DFT results

compound	symmetry	case	method	remark	result	measured
KGeI2Br	P4/mmm	-	SevenNet-0 (machine-learned potential)	-	elastic stiffness constant C44 6.77 GPa; ν (Hill average) 0.277; longitudinal sound velocity vl (polycrystalline) 2.870 km/s; polycrystalline shear wave velocity 1.595 km/s; ΘD (elastic) 156.3 K	-
hexagonal In	P6₃/mmc	-	PBEsol	doubtful	electronic density of states near the Fermi level (within about 0.2 eV) 0.456 states/eV per atom; ⟨vF⟩ 10.40 10⁵ m/s	-
Au2Ge2Te5	P-3m1	-	PET-OMat-S (machine-learned potential)	-	E_form -0.07 eV/atom	-
orthorhombic ordered W₀.₇₅Mo₀.₂₅Se₂	Pmm2	-	HSEsol	-	calculated bandgap 1.27 eV	-
cubic PbSnO₃	Pm3̄m	pressure: 5 GPa	WC	doubtful	harmonic mean of the directional hole effective masses 1.504 mₑ	-
orthorhombic TiW₂TaSi₄	Pmm2	-	r2SCAN	-	cell volume per atom 15.1 Å^3/atom	-
rhombohedral LaScAl₂O₆	R32	-	PBE	-	ρ 5.267 g/cm^3; average nearest-neighbor distance ⟨dNN⟩ 1.977 Å; lattice parameter a 5.296 Å; c 13.00 Å; mean distance between the scandium site and the 3 closest atoms 2.105 Å	-
monoclinic ordered AlTa₀.₅Nb₀.₅O₄	Cm	(001) biaxial strain, ε∥ = +3.6%, ε⊥ = 0	PBEsol	-	effective mass of electrons 1.70 mₑ	-
AlBP2	P3m1	-	GW (G₀W₀@PBE)	-	calculated bandgap 1.23 eV	-
tetragonal Ca₂BiNbO₆	P4/mmm	-	PBE	-	cell volume per atom 15.4 Å^3/atom	-
CdZn4S5	R3m	+1% uniaxial strain along [0001]	PBEsol	-	harmonic mean of the directional hole effective masses 0.516 mₑ; energy difference ΔE with respect to the unstrained lattice 0.633 meV per atom; longitudinal stress in uniaxial tension (+) or compression (−) 1.144 GPa	-
2H-SiC	P63mc	started as wurtzite	PBE	-	relative energy vs. the P3m1 polymorph 2.80 meV per atom	-
cubic Be₂CrCo	Fm3̄m	-	LDA	-	electronic density of states near the Fermi level (within about 0.2 eV) 0.982 states/eV per atom; ⟨vF⟩ 3.138 10⁵ m/s; spin polarisation of the electronic states near the Fermi level 45.30 %; highest spin moment of any atom 1.729 μ_B	-
orthorhombic ordered HgS₀.₂₅Te₀.₇₅	Pmm2	-	SevenNet-l3i5 (machine-learned potential)	-	E_form -0.14 eV/atom	-
hexagonal BaNi₂Ga₉	P6/mmm	-	PBE	-	cell volume per atom 18.7 Å^3/atom	-
h-BN	P6₃/mmc	uniaxially strained by +1.5% along [11̄00]	rev-vdW-DF2	-	c 6.553 Å; ρ 2.279 g/cm^3; average nearest-neighbor distance ⟨dNN⟩ 1.454 Å; shortest N–neighbor distance in the first coordination shell 1.454 Å; maximum first-shell N–neighbour separation r_max 1.466 Å; mean ε_trans -0.122 %	unstrained BN (hexagonal, P63/mmc): density = 2.29 g/cm³; unstrained BN (hexagonal, graphite type, P63/mmc): a = 2.51, c = 6.69 Å (298 K)
cubic BaTiO₃	Pm3̄m	uniaxially strained by +1% along [110], zero transverse strain	GLLB-SC	-	calculated smallest valence-to-conduction band gap at the same k-point 3.704 eV	unstrained BaTiO3 (Pm-3m): band gap = 3.41 eV (thermal gap from high-temperature equilibrium conductivity (above 600 C), conductivity minimum vs PO2)
cubic Sr₂CaMoO₆	Fm3̄m	-	PET-OMAD-S (machine-learned potential)	-	cell volume per atom 13.9 Å^3/atom	Sr2CaMoO6 (P21/c): volume = 13.79 Å³/atom (diffraction)
tetragonal Fe₂CoPd	P4/mmm	-	r2SCAN	doubtful: it includes the strain energy of another functional's geometry	E_form -0.01 eV/atom	-
orthorhombic Mo₇Co	Cmmm	-	PBEsol	-	calculated bandgap 0.00 eV	-
MnSO4	Cmcm	+1.5% biaxial strain in the (100) plane	LDA	-	harmonic mean of the directional hole effective masses 1.230 mₑ; highest spin moment of any atom 4.834 μ_B	unstrained MnSO4 (Cmcm): ordered moment = 4.8 μB (for Mn, 4.2 K, neutron powder diffraction)
BaNb3O6	R3m	+1% uniaxial strain along [0001]	PBEsol	-	cell volume per atom 12.2 Å^3/atom	unstrained BaNb3O6 (R3m): volume = 13.19 Å³/atom (diffraction)
trigonal ordered Cd₀.₆₂₅Hg₀.₁₂₅Zn₀.₂₅Se	P3m1	-	PBEsol	doubtful: the gap is so narrow that the bands may be crossed or inverted	calculated bandgap 0.04 eV	-
Sb₂Te₃	-	isolated sheet	HSE06@PBE	-	calculated bandgap 1.14 eV	-
Ta2Nb2Si3Ge	Pm	+1.5% biaxial strain in the (001) plane	PBEsol+SOC	-	calculated bandgap 0.00 eV	-
TaGe	I-4m2	on the lattice of GaGe	PBE	-	electronic density of states near the Fermi level (within about 0.2 eV) 0.640 states/eV per atom	-
SnGeO4	Cmmm	+1.5% biaxial strain in the (001) plane	PBEsol	-	calculated smallest valence-to-conduction band gap at the same k-point 0.788 eV	-
TiCoIrAl	Pmmm	-2% biaxial strain in the (010) plane	SevenNet-l3i5 (machine-learned potential)	-	energy difference ΔE with respect to the unstrained lattice 11.10 meV per atom; average in-plane stress (σxx + σyy)/2 (tensile > 0) -6.906 GPa	-
wurtzite AlP	-	pressure: 2 GPa	HSE06@PBE	-	calculated bandgap 2.66 eV	AlP (zincblende, F-43m) at ambient pressure: band gap = 2.45 eV (298 K, indirect)
tetragonal BaCdSbF	P4/nmm	keeping the BaCdAsF lattice	LDA	-	calculated smallest valence-to-conduction band gap at the same k-point 0.233 eV	-
orthorhombic ordered Hf₀.₅Ti₀.₅NbO₄	Cmm2	uniaxially strained by +3% along [001], zero transverse strain	LDA	-	calculated bandgap 0.00 eV	-
rock-salt PbSe	Fm-3m	+1.6% biaxial strain in the (001) plane	PW91	-	cell volume per atom 30.8 Å^3/atom	unstrained PbSe (Fm-3m): volume = 28.67 Å³/atom (298 K, diffraction)